DFT-r2SCAN run on NaLiAu (space group Pnma) finished: atomic volume = 20.5 Å^3/atom
DFT-r2SCAN run on ZnAsP (space group Pna21) finished: atomic volume = 21.4 Å^3/atom
r2SCAN+rVV10 run on Sc₃ZrC₃ (space group R3c) finished: atomic volume = 13.4 Å^3/atom
DFT-r2SCAN run on BP5 (space group Amm2) finished: atomic volume = 17.4 Å^3/atom
DFT-r2SCAN run on NaCl-type TbTe finished: atomic volume = 29.3 Å^3/atom [lab value: volume = 28.89 Å³/atom (diffraction)]
r2SCAN+rVV10 run on BaMgBiAs (space group Imm2) finished: atomic volume = 30.2 Å^3/atom
DFT-r2SCAN run on cubic Rb₂TiF₆ (space group Fm3̄m) finished: atomic volume = 17.5 Å^3/atom
r2SCAN+rVV10 run on ZrBr₄ (space group I4̄2m) finished: atomic volume = 36.4 Å^3/atom
r2SCAN+rVV10 run on NaAsTe₂ (space group Ccc2) finished: atomic volume = 29.6 Å^3/atom
DFT-r2SCAN run on KBi(SO4)2 (space group P-3) finished: atomic volume = 15.4 Å^3/atom
r2SCAN+rVV10 run on NaSrBiI₂ (space group I4/mmm) finished: atomic volume = 34.5 Å^3/atom
HSE06+D3 run on CuSi₂P₃ (space group Cmc2₁) finished: atomic volume = 17.3 Å^3/atom
r2SCAN+rVV10 run on Tl2Se3(PF6)2 (space group P-1) finished: atomic volume = 17.6 Å^3/atom
DFT-r2SCAN run on SrPt₂B (space group P6₂22) finished: atomic volume = 17.4 Å^3/atom
r2SCAN+rVV10 run on Rb₂PdS₂ (space group Immm) finished: atomic volume = 25.9 Å^3/atom
r2SCAN+D4 run on Sb₃O₅F₃ (space group P1) finished: atomic volume = 14.1 Å^3/atom